DFT results

Compound  Symmetry  System  expt.  Theory  Volume [Å³/atom]
NaCl-type ScP  -  -  volume = 18.74 Å³/atom (diffraction)  DFT-PBE  18.8
AuSn8Sb  C222  -1.6% biaxial strain in the (001) plane  -  DFT (r2SCAN)  27.2
ZrSn2N4  P2_1/m  under 5 GPa  -  MACE-MPA-0 (machine-learned potential)  15.6
ordered Ta0.25Nb0.75Bi  Pmm2  under 3 GPa  -  MS2  21.9
ordered In0.25Ga0.25Al0.5Sb  Cm  uniaxial strain ε = +0.5% along [001]  -  DFT-PBEsol  30.3
TiTaCo6  P4/mmm  uniaxial strain ε = +3% along [100]  -  DFT-PBEsol  11.4
ZnSnCl6  R-3  -  -  MACE-MPA-0 (machine-learned potential)  25.2
Rh  Fm-3m  at 5 GPa  Rh (Fm-3m) at ambient pressure: volume = 13.75 Å³/atom (diffraction)  MEAM (force field)  13.5
Si7C  P-43m  uniaxial strain ε = +1% along [001]  -  Tersoff (force field)  17.0
cubic PbTiO3  Pm-3m  -  PbTiO3 (P4mm): volume = 12.62 Å³/atom (298 K, diffraction)  DFT-PBEsol  12.0
ordered Hf0.125Ti0.875Si  Pm  -  -  MACE-MPA-0 (machine-learned potential)  15.1
Eu2BO3Br  P2_1/c  -  -  PBE+U  18.5
Zr4AlC3  P6_3/mmc  -  -  DFT-PBE  15.3
SrLaGaO4  I4mm  -1.5% biaxial strain in the (110) plane  -  vdW-DF-cx  13.1
AsGaS2Te  Imm2  -  -  DFT (r2SCAN)  27.7
GeSiO4  P21  -  -  SevenNet-0 (machine-learned potential)  15.5